NaCl-type potassium hydride, (110) facet, film 15.9 angstroms in thickness by PET-OMat-S (machine-learned potential) → specific surface energy 0.3 J/m²
In₃Ga₃PAs₅ (space group Pmm2, No. 25), sulfur-for-arsenic substitution (site 2 of 3), S doping level: 10% by DFT-r2SCAN → computed max. energy gap near EF 0.211 eV, computed gap between the highest occupied and lowest unoccupied levels 0.000 eV
cesium silver indium chloride double perovskite (space group Fm-3m, No. 225), neutral chlorine vacancy, supercell size: 30 atoms by DFT-PBEsol → average outward displacement of the defect's nearest neighbors 0.126 Å, largest displacement of a host atom 0.165 Å
fct iron platinum, (110) facet, film 5.7 angstroms in thickness by DFT-PBEsol → specific surface energy 2.5 J/m²
stannite Cu₂CdSnTe₄, palladium-for-copper substitution, 1 in every 8 substituted by DFT-PBE → substitution energy 0.2 eV
RuNiSi4 (space group P4/mmm), Mn substituting for Ru, 1 in 4 by DFT (LDA) (remark: doubtful: it includes the strain energy of another functional's geometry) → substitution energy 0.5 eV
stage-1 LiC₆, (10-10) facet, film 11.2 angstroms in thickness by DFT-PBEsol → N(E) within ~0.2 eV of EF 0.281 states/eV per atom
Li2InAlS4 (space group I-4), neutral In-on-Al antisite, 32-atom cell by DFT-PBEsol → average outward displacement of the defect's nearest neighbors 0.189 Å, largest displacement of a host atom 0.190 Å
zinc-blende aluminum nitride, oxygen-for-nitrogen substitution, 1 in every 27 substituted by AM05 (remark: doubtful) → cell spin magnetic moment 0.307 μ_B, maximum local spin moment 0.011 μ_B
hafnium ditelluride (HfTe₂) (space group P-3m1, No. 164) by rev-vdW-DF2 → N(E) within ~0.2 eV of EF 0.197 states/eV per atom, avg. Fermi velocity vF 3.947 10⁵ m/s
MgScGaO₄ (space group R3m, No. 160) by DFT-PBEsol → C13 117.2 GPa, C33 239.8 GPa, C44 73.62 GPa, Poisson's ratio (Hill) 0.320, longitudinal sound velocity vl (polycrystalline) 7.777 km s⁻¹, S-wave velocity of the polycrystalline material 4.002 km s⁻¹
4H-SnS2 (space group P63mc), neutral S vacancy (site 2 of 2), 24-atom cell by HSE06@PBE → computed max. energy gap near EF 1.195 eV, computed gap between the highest occupied and lowest unoccupied levels 1.195 eV; vs experiment: undoped SnS2 (4-layer polytype, P63mc): band gap = 2.22 eV (optical absorption)
MgCd₃O₄ (space group Amm2, No. 38) by HSE06@PBE → computed band gap 1.6 eV
diamond-cubic Ge (space group Fd-3m), (111) surface, 6.6 Å film, hydrogen-capped by PBE+D3(BJ) → EA 3.9 eV
elpasolite K₂LiAlF₆ (space group Fm-3m, No. 225) by DFT-r2SCAN → mean atomic volume 12 Å³ per atom; vs experiment: volume = 12.06 Å³/atom (diffraction)
PbSnSe₂ (space group P4/nmm, No. 129), (100) facet, film 8.7 angstroms in thickness by DFT-PBE → EA 3.6 eV
m-hafnium oxide, (001) facet, film 7.9 angstroms in thickness by PW91 → ionization potential (IP) 7.1 eV
Al₁₃Os₄ (space group C2/m, No. 12) by r2SCAN+rVV10 → N(E) within ~0.4 eV of EF 0.229 states/eV per atom
Zn2TeSe (space group Cm) by PET-OMAD-S (machine-learned potential) → formation energy -0.5 eV/atom
calcite-type scandium borate, tin-for-scandium substitution, Sn doping level: 25% by DFT (LDA) → cell spin magnetic moment 0.933 μ_B, maximum local spin moment 0.541 μ_B
ZnSnBi₂ (space group R3m, No. 160), neutral bismuth vacancy (next to 3 Sn and 1 Zn), supercell size: 28 atoms by DFT-PBE → N(E) within ~0.4 eV of EF 0.388 states/eV per atom
tungsten disulfide (WS₂), two-dimensional crystal by DFT-HSE06 → ionization potential (IP) 6.1 eV
Hf₂TiC₃ (space group P-3m1, No. 164), (10-10) facet, film 11.1 angstroms in thickness by DFT-PBEsol → E_vac − EF 3.6 eV
silica (SiO₂) (space group I4₁/amd, No. 141), (100) facet, film 3.5 angstroms in thickness by DFT-r2SCAN → mean nearest-neighbour (NN) spacing 1.679 Å, geometric slab thickness excluding atomic radii 2.216 Å, shortest interatomic contact 1.659 Å